Computed values

TiO2 (titania) (No. 180) by PBE -> calculated smallest direct gap 3.433 eV; vs measured: TiO2 (anatase, I41/amd): smallest direct gap 3.98 eV (experiment quoted from earlier work)
alpha-quartz SiO2 (P3221), -1.2% biaxial strain in the (0001) plane by PBEsol -> calculated smallest direct gap 5.979 eV; vs measured: unstrained SiO2 (P42/mnm): optical gap 8.75 eV (single crystal, 290 K, optical absorption threshold)
SnGeO4 (No. 65) by HSEsol -> calculated smallest direct gap 2.795 eV
Ga4Te2SeS (No. 156) by HSE06@PBE -> calculated smallest direct gap 0.505 eV
GaAl2N3 (No. 156), +3% uniaxial strain parallel to [0001] by GW (G0W0 from PBE) -> calculated smallest direct gap 3.856 eV; vs measured: GaAl2N3 (alloy, P63mc): band gap 4.87 eV (film, optical transmittance and reflectance)
HfZrO4 (HZO) (No. 166) by LDA (VWN) -> calculated smallest direct gap 3.496 eV
In4Al2B2Sb3As5 (No. 6) by HSE06 (remark: doubtful: the step to a band edge, which was taken from another method's bands, may not hold here) -> calculated smallest direct gap 0.260 eV
InGa2N3 (No. 156) by PBEsol -> calculated smallest direct gap 0.300 eV
ZrGeO4 (zirconium germanate) (No. 65) by GW (G0W0 from PBE) -> calculated smallest direct gap 2.618 eV
10H-zinc sulphide, at a pressure of 3 GPa by PBEsol0 -> calculated smallest direct gap 3.983 eV; vs measured: ZnS (sphalerite, F-43m) at ambient pressure: band gap 3.6 eV (at Γ)
Zn2As2O7 (C2/m) by HSE06@PBE -> calculated smallest direct gap 4.444 eV
GeTiO4 (No. 173) by SCAN -> calculated smallest direct gap 4.822 eV
TeMoO6 (No. 99) by GW (G0W0 from PBE) -> calculated smallest direct gap 2.783 eV
zircon-type ZrSiO4 by HSE06 -> calculated smallest direct gap 6.841 eV
Na2TiMoO6 (No. 146), (0001)-plane biaxial strain: +3% by rev-vdW-DF2 -> calculated smallest direct gap 2.073 eV
Ge2HfTiO6 (No. 123) by HSE06 -> calculated smallest direct gap 2.775 eV